Calculated properties

rhombohedral Ba₃(AsO₄)₂ [No. 166] was studied in GW (G₀W₀@r2SCAN), where its calculated band gap equals 7.33 eV.
Within HSE06, orthorhombic RbO₂ [No. 71] is found to have a max. abs. magnetic moment per O atom (within atomic spheres) of 0.32 μB.
Within r²SCAN, tetragonal NbRh₅Si [No. 123] is found to have a CIE 1976 lightness of 79, a CIELAB a* (+ red, − green) of 0.00, a b* coordinate in CIELAB colour space of -7 and a metric chroma C*ab of 7.
Within r²SCAN, rhombohedral PuZn₃As₃ [No. 148] is found to have a magnetic moment per atom of 0.00 Bohr magnetons per atom.
Within r²SCAN, tetragonal Mg₃Sn₅ [No. 123] is found to have a wavelength of the reflectance dip of 400 nm and a reflectance at the dip of 78 %.
tetragonal Tl₅FeBr₈ [No. 82] was studied in r2SCAN+U+rVV10, where its dNN(Fe–Br) equals 2.37 Å and its dNN(Tl–Br) equals 3.07 Å.
Within r2SCAN+rVV10, tetragonal Rb₄RhTeCl₁₂ [No. 123] is found to have a μ0M of 0.019 T and a spin polarization at the Fermi level of -61 %.
Within r²SCAN, the 99Ru Mössbauer effect in tetragonal Y₅RuZn₄ [No. 123] is found to have a δ(Ru) relative to metallic Ru of -0.11 mm/s, a quadrupolar coupling constant at the Ru nucleus of 0.28 mm/s, a Vzz at the Ru nucleus of 3.56 ×10²¹ V/m² and a quadrupole asymmetry parameter for ruthenium of 0.00.
LaScMnGe2 [I-4m2] was studied in r²SCAN, where its occupation n_5d per La atom equals 2.1, its mean energy of the filled lanthanum 5d states measured from the Fermi level equals -2.16 eV, its occupation n_4f per La atom equals 0.2, its mean energy of the filled lanthanum 4f states measured from the Fermi level equals -1.39 eV, its occupation n_3d per Sc atom equals 1.9 and its mean energy of the filled scandium 3d states measured from the Fermi level equals -1.72 eV.
hexagonal Ti₄CuC₃ [No. 194] was studied in r²SCAN, where its ρλ figure of merit along the worst transport axis equals 22.1 ×10⁻¹⁶ Ω m² and its spin polarization P of the electric current equals 4 %.
Within r²SCAN, orthorhombic Zr₃NbRu₄ [No. 47] is found to have a second-order elastic constant C44 of 103 GPa, a second-order elastic constant C55 of 70.0 GPa and a second-order elastic constant C66 of 68.3 GPa.
rhombohedral NaY₂PaSe₆ [No. 146] was studied in r2SCAN+rVV10, where its E_form equals -1.82 eV per atom.
orthorhombic MgCuAl₄ [No. 63] was studied in r²SCAN, where its Vzz at the Mg nucleus equals 1.30 ×10²¹ V/m², its quadrupole asymmetry parameter for magnesium equals 0.72, its absolute value of the nuclear quadrupole coupling constant of magnesium equals 6.27 MHz, its max. NQR freq. (Mg) equals 1.74 MHz, its Vzz at the Cu nucleus equals 0.94 ×10²¹ V/m² and its quadrupole asymmetry parameter for copper equals 0.00.
Within r²SCAN, Na2PbF4 [Fd-3m] is found to have an average Na Bader charge of 0.90 e, an average Pb Bader charge of 1.53 e and an average F Bader charge of -0.83 e.
orthorhombic CsSCN [No. 62] was studied in HSE06, where its calculated band gap equals 5.45 eV.
Within r²SCAN, rhombohedral NiAl [No. 148] is found to have an average volume per atom of 11.9 Å^3/atom. Experimentally, NiAl (Pm-3m) has a volume of 11.96 Å³/atom (diffraction).
Within r²SCAN, tetragonal Y₂ScIn₉ [No. 123] is found to have an average imaginary part of the interband relative permittivity (800–2500 nm) of 36.
Within HSE06, monoclinic NaSrAuSe₂ [No. 13] is found to have a calculated smallest direct band-gap energy Eg,dir of 3.33 eV, a calculated fundamental gap including spin–orbit effects of 2.84 eV and a calculated minimum vertical band gap in the presence of SOC of 3.18 eV.
monoclinic Li₂MnV(PO₄)₂ [No. 11] was studied in HSE06, where its calculated band gap equals 3.80 eV.
orthorhombic Ta₃SiC [No. 63] was studied in r²SCAN, where its density of states at the Fermi energy including spin-orbit interaction equals 0.42 per eV per atom and its cohesive energy with SOC equals 7.65 eV per atom.
Within r2SCAN+rVV10 shifted to the HSE06 gap, triclinic C₂₈H₂₆Si₂ [No. 2] is found to have a refractive index at 589 nm at 27° to the c axis of 0.00, a n (λ = 589 nm, E at 51° to a) of 1.54 and a refractive index at 589 nm in a direction 43° from the b axis of 2.16.
Within r2SCAN+rVV10 shifted to the HSE06 gap, triclinic C₂₆H₂₄CoN₂O₁₂ [No. 2] is found to have a direct-transition absorption onset at α = 1 × 10⁴ cm⁻¹ of 3.64 eV, a calculated absorption onset relative to the band gap of 0.17 eV, a direct-transition absorption onset at α = 10 × 10⁴ cm⁻¹ of 5.20 eV, an α_direct at λ = 589 nm of 0.00 per μm and an ideal solar cell efficiency for a 0.5 μm thick absorber with direct absorption only of 0.8 %.
hexagonal HfNb₆Sn₆ [No. 191] was studied in r²SCAN, where its occupation n_5d per Hf atom equals 3.0, its mean energy of the filled hafnium 5d states measured from the Fermi level equals -2.06 eV, its occupation n_4d per Nb atom equals 4.3, its mean energy of the filled niobium 4d states measured from the Fermi level equals -2.36 eV, its occupation n_5s per Sn atom equals 1.3 and its mean energy of the filled tin 5s states measured from the Fermi level equals -7.97 eV.
hexagonal LaNiZn [No. 189] was studied in r²SCAN, where its D(EF) equals 0.70 per eV per atom.
Within HSE06, Cs2CaHg2Se4 [C2/m] is found to have a calculated band gap of 1.95 eV.
Within r2SCAN+U+rVV10, trigonal RbLiMn₂I₈ [No. 147] is found to have a partial DOS of Mn 3d states at EF per eV and Mn atom of 0.23 and a partial DOS of I 5p states at EF per eV and I atom of 0.84.
Within r2SCAN+rVV10, triclinic PtC₆N₄H₁₂Cl₂ [No. 2] is found to have a second-order elastic constant C24 of -6.9 GPa, a second-order elastic constant C25 of -5.9 GPa, a second-order elastic constant C26 of 3.6 GPa, a second-order elastic constant C34 of -6.0 GPa, a second-order elastic constant C35 of -0.7 GPa and a second-order elastic constant C36 of 2.6 GPa.
trigonal RuIr₂ [No. 164] was studied in HSE06, where its calculated band gap equals 0.00 eV.
CsPrW2O8 [C2/c] was studied in r2SCAN shifted to the HSE06 gap, where its long-wavelength refractive index equals 2.06, its optical permittivity ε_opt equals 4.24, its refractive index at 589 nm equals 2.11, its birefringence in the long-wavelength limit equals 0.048, its birefringence at a wavelength of 589 nm equals 0.051 and its Abbe number (νd) equals 32.
Within r2SCAN + spin-orbit coupling, monoclinic C₁₈H₁₆ClNO [No. 4] is found to have a spin splitting ΔEVB of 0.00 meV and a spin splitting ΔCB of 0.00 meV.
triclinic BaMoF₆ [No. 2] was studied in r2SCAN+U, where its slope of Eg versus pressure equals -31.6 meV/GPa, its calculated hydrostatic deformation potential of the gap (dE_g/dlnV) equals 1.35 eV, its calculated change in the smallest direct energy gap per unit volumetric strain equals 0.89 eV, its log-log slope of magnetic moment versus volume equals 0.01 and its bulk modulus −V(∂P/∂V) equals 42.7 GPa.
cubic NiHfF₆ [No. 225] was studied in r2SCAN+U, where its slope of Eg versus pressure equals 19.0 meV/GPa, its calculated hydrostatic deformation potential of the gap (dE_g/dlnV) equals -1.80 eV, its calculated change in the smallest direct energy gap per unit volumetric strain equals -1.81 eV, its log-log slope of magnetic moment versus volume equals -0.02 and its bulk modulus −V(∂P/∂V) equals 94.5 GPa.